Benchmark for ThRe4Si2 (Pnnm)

### Volume
| source | value | notes |
|---|---|---|
| r²SCAN | 16.76 Å³/atom | calculated |
| experiment | 16.65 Å³/atom | diffraction |